Calculated properties

crystal & symmetry & case & functional & result & measured \\
\hline
Ag2HgSiTe4 & I-4, no. 82 & - & r²SCAN+rVV10 & volume 31.0 Å³ per atom & - \\
GeSbTe & C2/m & - & rev-vdW-DF2 & density 5.84 g/cm³; energy above competing phases 120 meV/atom; states at Fermi level 0.29 per eV per atom & - \\
dysprosium arsenate & I41/amd, no. 141 & - & DFT-HSE06 & volume 13.1 Å³ per atom & volume 13.10 Å³/atom (diffraction) \\
Zr3Rh & I-42m, no. 121 & NM calculation & DFT-r2SCAN & calculated band gap 0.00 eV & Zr3Rh (phase not stated): band gap 0 eV (a metal, no gap) \\
LaTaO4 & Cmc21 & - & r²SCAN+rVV10 & volume 13.5 Å³ per atom & volume 13.61 Å³/atom (diffraction) \\
epsilon-Bi2O3 & Pccn & - & DFT-r2SCAN & volume 18.2 Å³ per atom & volume 17.62 Å³/atom (293 K, diffraction) \\
CaCd4O5 & P-6m2, no. 187 & - & DFT-r2SCAN & magnetic moment 0.00 μB per atom & - \\
Y2Ge5 & Pmmn, no. 59 & - & DFT-r2SCAN & spin polarisation of the current, negative for the minority spin 0.00 %; lowest plasma frequency of any direction 1.59 eV; highest plasma frequency of any direction 6.05 eV; resistivity times mean free path 17.0 10⁻¹⁶ Ω m²; resistivity times mean free path, along the best axis 11.3 10⁻¹⁶ Ω m²; resistivity times mean free path, along the worst axis 106.2 10⁻¹⁶ Ω m² & - \\
Ti2VMo2(01-18) & R-3m, no. 166 & - & DFT-r2SCAN & surface energy 2.45 J/m² & - \\
MgCd3 & P63/mmc & - & DFT (LDA) & density 7.69 g/cm³; energy above competing phases -9 meV/atom; states at Fermi level 0.28 per eV per atom & - \\
AuPb2Sn & I-42m & (100) surface & r²SCAN+rVV10 & surface energy 0.61 J/m² & - \\
MgCdSe2 & Pna21, no. 33 & - & DFT-r2SCAN & volume 27.5 Å³ per atom & - \\